DFT results

With rVV10, we obtain for ε-Ti₂N (P4₂/mnm) ((100) biaxial strain, ε = -1.2%) an average volume per atom of 12.4 A^3/atom. Experimentally, unstrained Ti2N (P42/mnm) has a volume of 12.37 Å³/atom (diffraction). With r²SCAN, we obtain for Cu4ZnCdSi2S4Se4 (P1) (-0.5% uniaxial strain along [010]) an average volume per atom of 20.0 A^3/atom. Calculations on Zr₅TaRu₈Ga₂ (P2/m) with GGA-PBEsol yield an average volume per atom of 15.8 A^3/atom. With PET-MAD-S 1.6 (machine-learned potential), we obtain for ZrTi₆Sn₄ (R3̄m) ((0001) biaxial strain, ε = -2%) an average volume per atom of 18.7 A^3/atom. With MACE-MPA-0 (machine-learned potential), we obtain for ZrTiIr₄Cu₂ (P4/mmm) an average volume per atom of 14.7 A^3/atom. Calculations on La2Ni4CuSi3 (P-4m2) with MS1 yield an average volume per atom of 15.9 A^3/atom. With r²SCAN, we obtain for brownmillerite Sr₂Fe₂O₅ (Pbcm) an average volume per atom of 13.5 A^3/atom. Experiment gives Sr2Fe2O5 (Ima2) a volume of 13.57 Å³/atom (diffraction). With r2SCAN+rVV10, we obtain for Nb3VCr2Co2 (Fmm2) an average volume per atom of 13.7 A^3/atom. With GGA-PBEsol, we obtain for Ca₂PdCuP₂ (P6̄m2) ((0001) biaxial strain, ε = +1%) an average volume per atom of 19.0 A^3/atom. With GGA-PBEsol, we obtain for AgZn2GaO4 (Fmm2) (remark: doubtful: it relaxed to a cell whose proportions differ from the given one's by over 8%) an average volume per atom of 12.6 A^3/atom. With r²SCAN, we obtain for In5GaTe8 (I-4) (at 0.5 GPa) an average volume per atom of 32.7 A^3/atom. Calculations on Sc₂Ti₆N (Fm3̄m) (uniaxial strain ε = +3% along [001]) with GGA-PBEsol yield an average volume per atom of 16.4 A^3/atom. With rigid-ion Morse (force field), we obtain for SrTi3O7 (P21/m) (-2% uniaxial strain along [100]) an average volume per atom of 12.6 A^3/atom. With r2SCAN+D3(BJ), we obtain for C₂H₆Cd (P2₁/c) (0.5 GPa) an average volume per atom of 9.6 A^3/atom. Experiment gives C2H6Cd (P21/c) at ambient pressure a volume of 11.16 Å³/atom (150 K, diffraction). With rev-vdW-DF2, we obtain for Mg2Cd5ZnO8 (P4mm) an average volume per atom of 14.0 A^3/atom. With r2SCAN+D3(BJ), we obtain for C₆I₂N₄Te₂ (P2₁/c) (6 GPa) an average volume per atom of 14.3 A^3/atom. Calculations on hcp Cu (P6₃/mmc) with optB88-vdW yield an average volume per atom of 11.8 A^3/atom. In the lab, Cu (Fm-3m) shows a volume of 11.81 Å³/atom (diffraction). With PET-OMat-S (machine-learned potential), we obtain for GdH₃ (P6₃/mmc) ((0001) biaxial strain, ε = -2%) an average volume per atom of 9.7 A^3/atom. In the lab, unstrained GdH3 (P-3c1) shows a volume of 10.13 Å³/atom (diffraction). With r²SCAN, we obtain for CsKNaSb (P3̄m1) an average volume per atom of 41.7 A^3/atom. Calculations on AlCo₂Cu₅ (C2/m) with EAM (force field) yield an average volume per atom of 12.2 A^3/atom. With GGA-PBEsol, we obtain for PtCuF6 (R-3) (at 4 GPa) an average volume per atom of 11.3 A^3/atom. When PtCuF6 (P-1) at ambient pressure is measured, the volume is 12.28 Å³/atom (diffraction). Calculations on TaW5Mo (Fmm2) (-3% biaxial strain in the (001) plane) with MACE-MPA-0 (machine-learned potential) yield an average volume per atom of 15.8 A^3/atom. With MACE-MPA-0 (machine-learned potential), we obtain for In₄GaAs₃P₂ (Imm2) an average volume per atom of 21.6 A^3/atom. With MACE-MPA-0 (machine-learned potential), we obtain for CuGa₃As₂Se₂ (P4̄m2) an average volume per atom of 23.3 A^3/atom. Calculations on CoAu₆In₂ (C2/m) with r²SCAN yield an average volume per atom of 17.8 A^3/atom. Calculations on PdAu₅Zn₄ (Cmmm) with PET-OMat-S (machine-learned potential) yield an average volume per atom of 16.2 A^3/atom. Calculations on C₁₂H₁₂N₂Te₂ (P1̄) (uniaxial strain ε = +3% along [001]) with PET-OMAD-S+D3(BJ) (machine-learned potential) yield an average volume per atom of 10.6 A^3/atom. Experimentally, unstrained C12H12N2Te2 (P-1) has a volume of 11.63 Å³/atom (93 K, diffraction). Calculations on rock-salt NbC (Fm-3m) (-0.8% biaxial strain in the (110) plane) with MS-PBEl yield an average volume per atom of 11.1 A^3/atom. Experimentally, unstrained NbC (Fm-3m) has a volume of 11.16 Å³/atom (diffraction). With HSE06+D3(BJ), we obtain for C₂H₆Cl₅TaTe (Cmc2₁) (1 GPa) an average volume per atom of 16.1 A^3/atom. Experiment gives C2H6Cl5TaTe (Cmc21) at ambient pressure a volume of 17.25 Å³/atom (100 K, diffraction). Calculations on Mo₄NbN₄ (I4/m) with r²SCAN yield an average volume per atom of 10.8 A^3/atom. With GGA-PBEsol, we obtain for Ta₂Re₇ (P3̄m1) an average volume per atom of 15.2 A^3/atom. Calculations on In₄Al₃P₅As₂ (R3m) (6 GPa) with CHGNet 0.3.0 (machine-learned potential) yield an average volume per atom of 22.4 A^3/atom.